formula, space group, case, measured, functional, remark, result
ZrAl2Si, I4/mmm, -, -, PBEsol, -, electronic density of states near the Fermi level (within about 0.2 eV) 0.425 states/eV per atom; Fermi-surface average of vF 5.145 10⁵ m/s; G_VRH 80.79 GPa; modulus of elasticity (Hill average) 197.4 GPa; C11 216.8 GPa; C12 117.4 GPa
VAu3, P4/mmm, -, -, HISS, not the ground state; doubtful, electronic density of states near the Fermi level (within about 0.2 eV) 0.475 states/eV per atom; Fermi-surface average of vF 5.928 10⁵ m/s
Ta2Cr, P4/nmm, -, -, GAM, -, electronic density of states near the Fermi level (within about 0.2 eV) 1.057 states/eV per atom; G_VRH 75.04 GPa; modulus of elasticity (Hill average) 200.8 GPa; C11 303.3 GPa; C12 154.3 GPa; C13 167.6 GPa
CeCuGe, P63/mmc, +1.6% biaxial strain in the (0001) plane, "unstrained CeCuGe (P63/mmc): ordered moment 1.11 μB (for Ce, 1.5 K, neutron powder diffraction)", r²SCAN, "doubtful: the run may have ended in a false, metastable or unconverged electronic or spin state", electronic density of states near the Fermi level (within about 0.2 eV) 1.107 states/eV per atom; spin polarization near the Fermi level 90.96 %; largest atomic spin magnetic moment 0.907 μ_B; energy difference ΔE with respect to the unstrained lattice 46.49 meV atom⁻¹; average in-plane stress (σxx + σyy)/2 (tensile > 0) 3.337 GPa
LuAl2Si2, P-3m1, +1.6% biaxial strain in the (0001) plane, -, PBEsol+D3, -, electronic density of states near the Fermi level (within about 0.2 eV) 0.273 states/eV per atom; energy difference ΔE with respect to the unstrained lattice 4.245 meV atom⁻¹; average in-plane stress (σxx + σyy)/2 (tensile > 0) 2.414 GPa
ScCo3B2, P6/mmm, uniaxial strain ε = +1% along [11-20], -, LDA, -, electronic density of states near the Fermi level (within about 0.2 eV) 0.484 states/eV per atom; energy difference ΔE with respect to the unstrained lattice 1.113 meV atom⁻¹; longitudinal stress in uniaxial tension (+) or compression (−) 3.335 GPa
ScTiIr, P-62m, -, -, PBEsol, -, electronic density of states near the Fermi level (within about 0.2 eV) 1.221 states/eV per atom; G_VRH 33.72 GPa; modulus of elasticity (Hill average) 93.84 GPa; C11 190.6 GPa; C12 137.8 GPa; C13 110.8 GPa
TaNbGe2Si2, Amm2, -, -, LDA, -, electronic density of states near the Fermi level (within about 0.2 eV) 0.292 states/eV per atom
AlHf4N4, I4/m, pressurized to 16 GPa, -, GAM, -, electronic density of states near the Fermi level (within about 0.2 eV) 0.418 states/eV per atom
Ag2HgGeS2Te2, Fmm2, -, -, PBEsol, -, electronic density of states near the Fermi level (within about 0.2 eV) 0.099 states/eV per atom
CaCoPtO6, P312, on the lattice of CaIrPtO6, -, PBEsol+SOC, -, electronic density of states near the Fermi level (within about 0.2 eV) 0.581 states/eV per atom; largest atomic spin magnetic moment 0.993 μ_B; maximum absolute site-resolved orbital moment m_orb 0.110 μ_B
MoIrGe, F-43m, keeping the TiIrGe lattice, -, LDA, -, electronic density of states near the Fermi level (within about 0.2 eV) 0.771 states/eV per atom; Fermi-surface average of vF 3.632 10⁵ m/s
Ta2CuAs4, P-4m2, keeping the Zr2CuAs4 lattice, -, LAK, -, electronic density of states near the Fermi level (within about 0.2 eV) 0.358 states/eV per atom
BaAlCu2, R3m, on the lattice of BaMgCu2, -, r2SCAN+D3(BJ), -, electronic density of states near the Fermi level (within about 0.2 eV) 0.657 states/eV per atom; Fermi-surface average of vF 4.747 10⁵ m/s
B11 TiAg, P4/nmm, uniaxial strain ε = +0.8% along [110], -, BEEF-vdW, -, electronic density of states near the Fermi level (within about 0.2 eV) 0.548 states/eV per atom; Fermi-surface average of vF 3.554 10⁵ m/s; energy difference ΔE with respect to the unstrained lattice 0.074 meV atom⁻¹; longitudinal stress in uniaxial tension (+) or compression (−) 0.381 GPa
FrPtF6, R-3m, +1% (0001) biaxial strain, -, vdW-DF-cx, -, electronic density of states near the Fermi level (within about 0.2 eV) 1.679 states/eV per atom